Simulation summary

Crystal & Symmetry & Case & Method & Remark & Result & lab value \\
\hline
FeVB$_{2}$ & Amm2, No. 38 & P = 10 GPa & HSE & doubtful & volume per atom 8.4 Å3/atom & - \\
AlCu$_{2}$ & P2$_{1}$/m, No. 11 & - & r²SCAN & - & E$_{form}$ -0.19 eV/atom & AlCu2 (γ): formation enthalpy -68.9 kJ/mol, or -0.238 eV/atom \\
N$_{3}$Cl & Cmc2$_{1}$, No. 36 & P = 2 GPa & rVV10 & - & frequency of the lowest Γ-point optical mode (negative values denote imaginary frequencies) 80.61 cm^-1 & - \\
ordered HgS$_{0.5}$Te$_{0.5}$ & Pmn2$_{1}$, No. 31 & P = 1.5 GPa & Stillinger-Weber (force field) & - & volume per atom 28.2 Å3/atom & - \\
PdPtMg$_{4}$Ge$_{2}$ & P$\bar{6}$m2, No. 187 & - & optB86b-vdW & - & mean density of states in a window of roughly ±0.2 eV centred on E$_{F}$ 0.240 states/eV per atom & - \\
Cu$_{4}$BaAs$_{2}$ & Cmmm, No. 65 & P = 20 GPa & PET-OMAD-S (machine-learned potential) & - & volume per atom 14.8 Å3/atom & Cu4BaAs2 (R-3m) at ambient pressure: volume 18.09 Å³/atom (diffraction) \\
PdPt$_{2}$Ni & P4/mmm, No. 123 & - & PET-OMat-S (machine-learned potential) & - & volume per atom 14.3 Å3/atom & - \\
Ca$_{4}$PI$_{5}$ & C2/m, No. 12 & - & DD-RSH-CAM & - & calculated E$_{gap}$ 3.65 eV & - \\
TlKRb$_{2}$Br$_{4}$ & P2/m, No. 10 & - & GGA-PBEsol & - & volume per atom 37.6 Å3/atom & - \\
Co$_{2}$LaB$_{2}$ & I4/mmm, No. 139 & biaxially strained by -2% in the (001) plane & MACE-MPA-0 (machine-learned potential) & - & volume per atom 12.9 Å3/atom & - \\
ZnCd$_{2}$BeSe$_{4}$ & R3m, No. 160 & - & PET-OMAD-S (machine-learned potential) & - & bulk modulus 57 GPa & - \\
InCu2Bi & Pmmn & - & PET-OMat-S (machine-learned potential) & - & E$_{form}$ 0.08 eV/atom & - \\
ZnPd$_{2}$Ti & P4/mmm, No. 123 & - & r2SCAN+D3(BJ)-ATM & - & volume per atom 14.7 Å3/atom & - \\
Ir$_{6}$CoFe$_{2}$ & P$\bar{3}$1m, No. 162 & - & HISS & - & mean density of states in a window of roughly ±0.4 eV centred on E$_{F}$ 0.482 states/eV per atom; spin polarisation near the Fermi level 7.69 %; highest Γ-point phonon frequency of the simulation cell 308.4 cm^-1; maximum local spin moment 3.648 μ_B & - \\
Sn$_{2}$Pb$_{3}$S$_{3}$Se$_{2}$ & R3m, No. 160 & P = 2 GPa & GGA-PBEsol & without LO-TO splitting & highest-frequency Γ mode without LO–TO splitting 235 cm^-1 & - \\
2H-WSe$_{2}$ & - & shear strain of +3% between the [11$\bar{2}$0] and [0001] directions & PET-OMAD-S+D3(BJ) (machine-learned potential) & without LO-TO splitting & highest-frequency Γ mode without LO–TO splitting 313 cm^-1 & unstrained WSe2 (P63/mmc): highest zone-centre phonon 310 cm⁻¹ (resonant Raman scattering) \\